First-principles data

AlGa₂P₂As in I4̄m2, tetragonal, biaxial ε∥ = -1.5%, (001) plane by PET-OMAD-S (machine-learned potential) => atomic volume 20.7 Å3/atom
AuPtY₂ in P4/mmm, tetragonal by PET-OMat-S (machine-learned potential) => elastic stiffness c44 33.80 GPa, νH 0.360, polycrystalline P-wave velocity 3.518 km s⁻¹, S-wave velocity of the polycrystalline material 1.646 km s⁻¹, Debye temperature from elastic constants 195.8 K
Mg₄Hg₂SeTe₅ in P3m1, trigonal, ε_[112̄0] = -0.8%, uniaxial by r²SCAN (remark: without LO-TO splitting) => highest phonon wavenumber at q = 0 (without LO–TO splitting) 300 1/cm
Mo₅W₂Ta in I4/mmm, tetragonal by HSE => average DOS within approximately ±0.2 eV of the Fermi level 0.424 states/eV per atom
Pb₃SiGe₈ in P1, triclinic by AM05 (remark: doubtful: it includes the strain energy of another functional's geometry) => heat of formation 0.18 eV per atom
Sn₂PbHgTe₄ in P2/m, monoclinic by HSE (remark: doubtful: it includes the strain energy of another functional's geometry) => heat of formation -0.25 eV per atom
lanthanum orthovanadate in Pban, orthorhombic by r²SCAN (remark: without LO-TO splitting) => highest phonon wavenumber at q = 0 (without LO–TO splitting) 821 1/cm; vs observed: LaVO4 (monazite, P21/c): highest zone-centre phonon = 881 cm⁻¹ (infrared)
GaYO₃ in R32, rhombohedral by PET-MAD-S 1.6 (machine-learned potential) (remark: without LO-TO splitting) => highest phonon wavenumber at q = 0 (without LO–TO splitting) 643 1/cm
LaIr2B2N in I4/mmm, +0.8% uniaxial strain along [001] by HSE03 => atomic volume 12.7 Å3/atom
zirconium(IV) telluride in Fd3̄m, cubic, keeping the TiTe₂ lattice by SCAN => average DOS within approximately ±0.4 eV of the Fermi level 0.253 states/eV per atom
CuAg₃ in P4/mmm, tetragonal by GGA-PBEsol => compression modulus 127 GPa
Hf2Zr2CN3 in P4/mmm by GGA-PBEsol => ρ_calc 10.43 g cm⁻³, mean nearest-neighbour distance 2.276 angstrom, unit cell dimension a 4.557 angstrom, unit cell dimension c 4.553 angstrom, average Zr-site bond length (6 nearest neighbors) 2.278 angstrom